PBEsol run on PdNi3 (No. 225) finished: volume = 11.6 Å³/atom
rSCAN run on AsAlNSb (R3m) finished: volume = 20.5 Å³/atom
PET-MAD-S 1.6 (machine-learned potential) run on Ni2LaP2 (No. 139), [110] axis strained uniaxially by -2% (remark: doubtful: it relaxed to a cell whose proportions differ from the given one's by over 8%) finished: volume = 15.7 Å³/atom; vs experiment: unstrained Ni2LaP2 (I4/mmm): volume = 15.47 Å³/atom (diffraction)
PET-OMAD-S (machine-learned potential) run on ordered Mg0.5Zn0.5O (No. 160) finished: volume = 11.9 Å³/atom
PBE run on ZrGeSiO6 (No. 3) finished: volume = 18.7 Å³/atom
LDA run on ordered Hf0.5Zr0.5SnS4 (No. 156), (0001) plane strained biaxially by +0.8% finished: volume = 21.7 Å³/atom
PBEsol run on SnRuSr2O6 (No. 123), pressure: 5 GPa (remark: doubtful) finished: volume = 12.3 Å³/atom
MS2 run on cubic CrN (remark: not the ground state; doubtful) finished: volume = 9.1 Å³/atom; vs experiment: volume = 8.92 Å³/atom (diffraction)
r2SCAN run on B2 TiAl (Pm-3m) finished: volume = 16.0 Å³/atom
PET-OMat-S (machine-learned potential) run on Mg2HgSTe2 (No. 156) finished: volume = 31.2 Å³/atom
PBE run on Hf2S3O (No. 4) finished: volume = 19.1 Å³/atom
PBE run on NbZrHfN3 (No. 156), [0001] axis strained uniaxially by +4.5% finished: volume = 11.8 Å³/atom
PET-OMAD-S+D3(BJ) (machine-learned potential) run on kesterite SnZnCu2Se4, (001) plane strained biaxially by -0.75% finished: volume = 21.8 Å³/atom; vs experiment: unstrained SnZnCu2Se4 (I-42m): volume = 22.93 Å³/atom (diffraction)
LDA run on TaGe (F-43m) finished: volume = 23.5 Å³/atom
MACE-MPA-0 (machine-learned potential) run on KCu3MnS4 (P-43m), +1.5% biaxial strain in the (001) plane finished: volume = 21.4 Å³/atom
MACE-MPA-0 (machine-learned potential) run on NbTiSr2O6 (No. 123), (001) plane strained biaxially by -3% finished: volume = 12.4 Å³/atom
PET-OMat-S (machine-learned potential) run on CsBrF6 (No. 148), [0001] axis strained uniaxially by -1.5% finished: volume = 19.4 Å³/atom; vs experiment: unstrained CsBrF6 (R-3): volume = 17.48 Å³/atom (diffraction)
PBEsol run on MgCd4O5 (P63mc) finished: volume = 15.4 Å³/atom
PET-OMAD-S (machine-learned potential) run on TaLi2O2 (No. 164) finished: volume = 8.9 Å³/atom
PBEsol run on ZnSn2O3 (No. 12) finished: volume = 15.9 Å³/atom
PET-MAD-S 1.6 (machine-learned potential) run on rock salt HfC (No. 225), (110) plane strained biaxially by -1% finished: volume = 12.3 Å³/atom
rev-vdW-DF2 run on SnGe3O4 (Pm) finished: volume = 16.7 Å³/atom
PBE run on 2H-ZnS, (0001) plane strained biaxially by -1.6% finished: volume = 19.7 Å³/atom; vs experiment: unstrained ZnS (P63mc): volume = 19.81 Å³/atom (diffraction)
PBE run on ordered GeS0.75Se0.25 (No. 12) finished: volume = 20.7 Å³/atom